Computed values

[DFT-r2SCAN] monoclinic Zr₂HfN₃ (space group P2₁/m): formation energy = -1.93 eV per atom
[B1WC] Ga2Se3 (space group P61), +1% biaxial strain in the (10-10) plane: computed VBM–CBM gap = 1.86 eV [experimental value: unstrained Ga2Se3 (Cc): band gap 2.28 eV (optical absorption edge)]
[DFT-PBEsol] monoclinic BiAgCa₂Se₄ (space group P2/m): harmonic average of the effective mass of holes over crystal directions = 0.369 m_e, modulus of rigidity (Hill average) = 25.77 GPa, Young's modulus E in the Hill approximation = 67.37 GPa, polycrystalline Poisson's ratio ν (Hill average) = 0.307, longitudinal wave velocity of the polycrystalline aggregate = 3.948 km/s
[PET-OMat-S (machine-learned potential)] hexagonal Laves phase Co₃Mn₂Ge (space group P6₃/mmc), (112̄0)-plane biaxial strain: -1.5%, cell clamped out of plane: strain energy = 5.309 meV per atom, average of the two in-plane principal stresses (tension taken as positive) = -4.673 GPa
[PET-OMAD-S (machine-learned potential)] Al6MoO12 (space group R-3) (remark: without LO-TO splitting): highest phonon wavenumber at q = 0 (without LO–TO splitting) = 843 cm⁻¹
[SOGGA] tetragonal NbHfSr₂Se₆ (space group P4/mmm) (remark: doubtful: it includes the strain energy of another functional's geometry): formation energy = -1.19 eV per atom
[PET-OMat-S (machine-learned potential)] tetragonal Pt₉FeMo₂ (space group P4/mmm): volume = 15.3 Å^3/atom
[DFT-r2SCAN] rhombohedral Al₄GaN₂P₃ (space group R3m), +1.6% biaxial strain parallel to (101̄0): strain energy = 5.616 meV per atom, average of the two in-plane principal stresses (tension taken as positive) = 3.484 GPa
[DFT-HSE06] monoclinic V₂WTaC₄ (space group C2/m): formation energy = -0.39 eV per atom
[BEEF-vdW] trigonal Au₇Si₂ (space group P3̄m1): formation energy = 0.16 eV per atom
[DFT-PBEsol] monoclinic Cr₃WP₆Sb₂ (space group Cm): volume = 14.7 Å^3/atom
[DFT-PBEsol] orthorhombic ordered Mg₀.₂₅Hg₀.₅Zn₀.₂₅Te (space group Pmm2), -1% uniaxial strain parallel to [001]: volume = 32.4 Å^3/atom
[PET-MAD-S 1.6 (machine-learned potential)] triclinic AuAgLa₂O₄ (space group P1̄), +1% uniaxial strain parallel to [010]: volume = 18.3 Å^3/atom
[BLYP] CdTe (space group P42/mnm): harmonic average of the effective mass of holes over crystal directions = 0.211 m_e [experimental value: CdTe (F-43m): hole mass 0.63 m_e]
[PBEsol+DMFT] trigonal MoTa₃N₂ (space group P3m1): largest paramagnetic-state d-shell local moment at long times = 0.152 μB, max. instantaneous d moment = 1.778 μB, mass enhancement factor = 1.063
[SevenNet-l3i5 (machine-learned potential)] rhombohedral VHfAl₂N₄ (space group R3m): formation energy = -1.25 eV per atom
[PET-OMat-S (machine-learned potential)] rhombohedral Mn₃CrRe₂ (space group R3̄m): volume = 12.1 Å^3/atom
[PET-OMat-S (machine-learned potential)] rhombohedral VTa₂WC₃ (space group R3m): modulus of rigidity (Hill average) = 64.12 GPa, Young's modulus E in the Hill approximation = 178.5 GPa, elastic stiffness constant C11 = 484.7 GPa, elastic stiffness constant C12 = 164.7 GPa, elastic stiffness constant C13 = 185.0 GPa, elastic stiffness constant C33 = 442.7 GPa
[PET-OMAD-S (machine-learned potential)] tetragonal ordered BaMg₀.₇₅Cd₀.₂₅ (space group P4/mmm): modulus of rigidity (Hill average) = 11.03 GPa, Young's modulus E in the Hill approximation = 27.52 GPa, elastic stiffness constant C11 = 26.45 GPa, elastic stiffness constant C12 = 14.48 GPa, elastic stiffness constant C13 = 14.34 GPa, elastic stiffness constant C33 = 24.63 GPa
[DFT-PBEsol] antiperovskite InSc₃N, +1% uniaxial strain parallel to [001]: density of states within about 0.2 eV of the Fermi energy = 0.468 states/eV per atom, strain energy = 1.047 meV per atom, applied uniaxial stress (σ > 0 for tension) = 2.039 GPa
[revTPSS] PbBi2Te2Se2 (space group P2/m), +3% uniaxial strain along [100]: effective mass of electrons = 0.15 m_e
[revM06] monoclinic Hg₃Cd₃TeS₃Se₂ (space group Cm): computed VBM–CBM gap = 1.80 eV
[DFT-r2SCAN] orthorhombic SnK₂As₂ (space group Ibam) (remark: doubtful): harmonic average of the effective mass of holes over crystal directions = 1.389 m_e
[DFT-HSE06] trigonal HgS (space group P3m1): computed VBM–CBM gap = 0.40 eV [experimental value: HgS (P3221): band gap 2.0 eV]
[DFT-r2SCAN] anti-CdI2-type Ti₂O, -2% uniaxial strain parallel to [11̄00]: volume = 12.0 Å^3/atom
[MACE-MPA-0 (machine-learned potential)] rhombohedral In₄CuNi₂ (space group R3̄m): formation energy = -0.04 eV per atom
[DFT-r2SCAN] V2Pd3 (space group I4/mmm): lattice constant a = 2.702 Å, c-axis lattice parameter = 19.36 Å, ρ = 9.897 g/cm^3, mean nearest-neighbour distance = 2.661 Å, smallest first-neighbour distance of palladium = 2.651 Å, first-shell Pd bond distance (max.) = 2.869 Å
[DFT (LDA)] tetragonal Cd₂CuV (space group P4/mmm) (remark: not the ground state): density of states within about 0.2 eV of the Fermi energy = 0.915 states/eV per atom, Fermi velocity averaged over the Fermi surface = 2.773 10⁵ m/s, spin polarization near EF = -21.11 %, maximum local spin moment = 1.453 μB
[PBEsol+DMFT] rhombohedral RuFeK₂O₆ (space group R3m), -0.5% uniaxial strain parallel to [0001]: largest paramagnetic-state d-shell local moment at long times = 1.629 μB, max. instantaneous d moment = 2.248 μB
[DFT-r2SCAN] tetragonal In₃Ni₄Ti (space group I4/mmm), lattice fixed to that of TiRh₄In₃: mean nearest-neighbour distance = 2.704 Å, mean bond length between the Ni site and its 12 nearest neighbours = 2.860 Å
[DFT-r2SCAN] kyanite (Al2SiO5) (space group P-1), -2.4% uniaxial strain along [100], other dimensions held: effective mass of electrons = 0.43 m_e
[HSEsol] SrCuSn (space group P63/mmc): volume = 26.7 Å^3/atom